DFT results

Q: What does PET-OMAD-S (machine-learned potential) give for Hf2Ti2VN5 (R-3m)?
A: The shear modulus (Hill average) is 149.9 GPa, the Young's modulus (Hill average) is 378.0 GPa, the elastic constant C11 is 450.1 GPa, the elastic constant C12 is 149.9 GPa, the elastic constant C13 is 190.8 GPa and the elastic constant C33 is 406.8 GPa.

Task: estimate the PET-OMAD-S (machine-learned potential) result for ordered Sn0.625Si0.375 (No. 215).
Answer: shear modulus (Hill average) 23.90 GPa, Young's modulus (Hill average) 62.06 GPa, elastic constant C11 73.16 GPa, elastic constant C12 40.43 GPa, elastic constant C44 30.80 GPa and Poisson's ratio (Hill average) 0.298

Task: estimate the PET-OMat-S (machine-learned potential) result for BaSrZr2O6 (P4/mmm).
Answer: shear modulus (Hill average) 89.10 GPa, Young's modulus (Hill average) 222.9 GPa, elastic constant C11 294.8 GPa, elastic constant C12 77.94 GPa, elastic constant C13 75.94 GPa and elastic constant C33 294.6 GPa

Task: estimate the PET-OMAD-S (machine-learned potential) result for InGa3B2Sb6 (P3m1).
Answer: shear modulus (Hill average) 27.99 GPa, Young's modulus (Hill average) 72.11 GPa, elastic constant C11 89.18 GPa, elastic constant C12 37.11 GPa, elastic constant C13 32.98 GPa and elastic constant C33 131.5 GPa

Task: estimate the rigid-ion Morse (force field) result for Mg2SnGeO6 (No. 146).
Answer: shear modulus (Hill average) 106.9 GPa, Young's modulus (Hill average) 272.7 GPa, elastic constant C11 350.5 GPa, elastic constant C12 128.2 GPa, elastic constant C13 131.5 GPa and elastic constant C33 339.7 GPa

Task: estimate the SevenNet-0 (machine-learned potential) result for Zn4HfSiO8 (No. 82).
Answer: shear modulus (Hill average) 28.44 GPa, Young's modulus (Hill average) 78.69 GPa, elastic constant C11 133.2 GPa, elastic constant C12 99.83 GPa, elastic constant C13 99.81 GPa and elastic constant C33 150.2 GPa

Task: estimate the rigid-ion Morse (force field) result for ordered Mg0.5Zn0.5O (No. 156).
Answer: shear modulus (Hill average) 34.35 GPa, Young's modulus (Hill average) 94.91 GPa and energy relative to the Pmn21 structure 0.81 meV/atom

Task: estimate the PET-OMat-S (machine-learned potential) result for NiFe2 (No. 225).
Answer: shear modulus (Hill average) 1.07 GPa, Young's modulus (Hill average) 3.19 GPa, elastic constant C11 124.6 GPa, elastic constant C12 119.3 GPa and elastic constant C44 0.51 GPa

Q: What does MEAM (force field) give for Co15Al4 (No. 123)?
A: The shear modulus (Hill average) is 93.14 GPa, the Young's modulus (Hill average) is 239.2 GPa, the elastic constant C11 is 286.3 GPa, the elastic constant C12 is 152.2 GPa, the elastic constant C13 is 136.6 GPa and the elastic constant C33 is 246.1 GPa.

Task: estimate the SevenNet-l3i5 (machine-learned potential) result for In3P2As (No. 156).
Answer: shear modulus (Hill average) 29.19 GPa, Young's modulus (Hill average) 74.41 GPa, elastic constant C11 96.49 GPa, elastic constant C12 36.33 GPa, elastic constant C13 31.64 GPa and elastic constant C33 103.2 GPa

Task: estimate the PET-OMat-S (machine-learned potential) result for Sn2GeSi3N8 (No. 5).
Answer: shear modulus (Hill average) 95.33 GPa and Young's modulus (Hill average) 245.0 GPa

Q: What does EAM (force field) give for TiTa (No. 65)?
A: The shear modulus (Hill average) is 48.87 GPa, the Young's modulus (Hill average) is 131.1 GPa, the Poisson's ratio (Hill average) is 0.342, the longitudinal speed of sound in a polycrystal is 4.372 km/s, the transverse speed of sound in a polycrystal is 2.144 km/s and the elastic Debye temperature is 274.2 K.

Q: What does SevenNet-l3i5 (machine-learned potential) give for K2TaSbO6 (No. 123)?
A: The shear modulus (Hill average) is 112.9 GPa, the Young's modulus (Hill average) is 274.6 GPa, the Poisson's ratio (Hill average) is 0.216, the longitudinal speed of sound in a polycrystal is 7.163 km/s, the transverse speed of sound in a polycrystal is 4.310 km/s and the elastic Debye temperature is 603.0 K.

Q: What does PET-OMat-S (machine-learned potential) give for CoPdNi2Ge4 (No. 6)?
A: The shear modulus (Hill average) is 54.13 GPa and the Young's modulus (Hill average) is 143.6 GPa.

Task: estimate the PBEsol result for pyrochlore lutetium dititanate.
Answer: shear modulus (Hill average) 105.8 GPa, Young's modulus (Hill average) 270.9 GPa, elastic constant C11 365.1 GPa, elastic constant C12 125.1 GPa and elastic constant C44 97.36 GPa

Q: What does SevenNet-0 (machine-learned potential) give for L12 NbZn3 (Pm-3m)?
A: The shear modulus (Hill average) is 33.43 GPa, the Young's modulus (Hill average) is 92.53 GPa, the elastic constant C11 is 177.1 GPa, the elastic constant C12 is 111.0 GPa, the elastic constant C44 is 33.69 GPa and the Poisson's ratio (Hill average) is 0.384.

Q: What does SevenNet-l3i5 (machine-learned potential) give for HfZrTiN3 (No. 44)?
A: The shear modulus (Hill average) is 126.8 GPa, the Young's modulus (Hill average) is 325.6 GPa, the Poisson's ratio (Hill average) is 0.283, the longitudinal speed of sound in a polycrystal is 6.892 km/s, the transverse speed of sound in a polycrystal is 3.788 km/s and the elastic Debye temperature is 560.9 K.

Q: What does LDA give for InGa2N3 (P3m1)?
A: The shear modulus (Hill average) is 83.70 GPa, the Young's modulus (Hill average) is 216.8 GPa, the elastic constant C11 is 292.7 GPa, the elastic constant C12 is 118.9 GPa and the elastic constant C13 is 102.0 GPa.

Q: What does PET-OMat-S (machine-learned potential) give for CuGeSTe (No. 160)?
A: The shear modulus (Hill average) is 17.71 GPa, the Young's modulus (Hill average) is 48.81 GPa, the elastic constant C11 is 86.44 GPa, the elastic constant C12 is 62.67 GPa, the elastic constant C13 is 51.63 GPa and the elastic constant C33 is 96.12 GPa.

Q: What does MACE-MPA-0+D3(BJ) (machine-learned potential) give for MgCdZn2S4 (Pm)?
A: The shear modulus (Hill average) is 23.00 GPa and the Young's modulus (Hill average) is 62.08 GPa.

Q: What does PET-OMat-S (machine-learned potential) give for TaMo3N4 (R-3m)?
A: The shear modulus (Hill average) is 66.67 GPa, the Young's modulus (Hill average) is 186.8 GPa, the elastic constant C11 is 402.7 GPa, the elastic constant C12 is 267.8 GPa, the elastic constant C13 is 289.9 GPa and the elastic constant C33 is 333.2 GPa.

Q: What does SevenNet-0 (machine-learned potential) give for Ba2CaHf3O9 (No. 164)?
A: The shear modulus (Hill average) is 89.07 GPa, the Young's modulus (Hill average) is 226.4 GPa, the elastic constant C11 is 289.6 GPa, the elastic constant C12 is 100.4 GPa, the elastic constant C13 is 106.5 GPa and the elastic constant C33 is 276.8 GPa.

Task: estimate the MACE-MPA-0+D3(BJ) (machine-learned potential) result for W2Mo2S7Se (Pm).
Answer: shear modulus (Hill average) 42.06 GPa, Young's modulus (Hill average) 104.0 GPa and Poisson's ratio (Hill average) 0.237

Q: What does MACE-MPA-0 (machine-learned potential) give for MnZnTe2 (No. 164)?
A: The shear modulus (Hill average) is 10.35 GPa, the Young's modulus (Hill average) is 28.98 GPa, the elastic constant C11 is 65.57 GPa, the elastic constant C12 is 41.37 GPa, the elastic constant C13 is 37.25 GPa and the elastic constant C33 is 71.93 GPa.

Task: estimate the PET-MAD-S 1.6 (machine-learned potential) result for Ta2NbWAl12 (No. 47).
Answer: shear modulus (Hill average) 100.1 GPa and Young's modulus (Hill average) 240.0 GPa

Task: estimate the PET-OMat-S (machine-learned potential) result for ScInGaN3 (Imm2).
Answer: shear modulus (Hill average) 54.93 GPa, Young's modulus (Hill average) 145.4 GPa, Poisson's ratio (Hill average) 0.323, longitudinal speed of sound in a polycrystal 6.286 km/s, transverse speed of sound in a polycrystal 3.212 km/s and elastic Debye temperature 443.3 K

Task: estimate the PET-OMat-S (machine-learned potential) result for CoCuAl (No. 156).
Answer: shear modulus (Hill average) 52.68 GPa, Young's modulus (Hill average) 139.5 GPa, elastic constant C11 209.3 GPa, elastic constant C12 99.06 GPa, elastic constant C13 78.69 GPa and elastic constant C33 261.1 GPa

Task: estimate the SevenNet-l3i5 (machine-learned potential) result for SrPbTa2O6 (No. 225).
Answer: shear modulus (Hill average) 66.82 GPa, Young's modulus (Hill average) 178.5 GPa, highest zone-centre vibration of the computed cell 715.5 cm⁻¹, Poisson's ratio (Hill average) 0.336, longitudinal speed of sound in a polycrystal 5.426 km/s and transverse speed of sound in a polycrystal 2.696 km/s

Task: estimate the PBE+D3(BJ) result for ordered Bi2S1.5Te1.5 (No. 10).
Answer: shear modulus (Hill average) 21.22 GPa and Young's modulus (Hill average) 52.94 GPa

Q: What does PET-OMat-S (machine-learned potential) give for Hf3ScTi4Si8 (No. 6)?
A: The shear modulus (Hill average) is 87.98 GPa and the Young's modulus (Hill average) is 218.8 GPa.

Task: estimate the optB88-vdW result for trigonal Se (P3121) (remark: doubtful: it relaxed to a cell whose proportions differ from the given one's by over 8%).
Answer: shear modulus (Hill average) 13.77 GPa, Young's modulus (Hill average) 34.36 GPa, elastic constant C11 27.73 GPa, elastic constant C12 9.36 GPa and elastic constant C13 21.67 GPa
Measurements on it find a shear modulus of 9 GPa, a Young's modulus of 23.4 GPa (hexagonal, isotropic average from single-crystal elastic constants, ultrasonics), a C11 of 18.7 GPa (hexagonal, single crystal, 300 K), a C12 of 6.6 GPa (at room temperature, on a single crystal) and a C13 of 26.2 GPa (hexagonal, single crystal, 300 K).

Q: What does r2SCAN+rVV10 give for stannic sulfide (SnS2) (No. 227)?
A: The shear modulus (Hill average) is 31.57 GPa, the Young's modulus (Hill average) is 77.77 GPa, the elastic constant C11 is 77.01 GPa, the elastic constant C12 is 33.97 GPa and the elastic constant C44 is 40.82 GPa.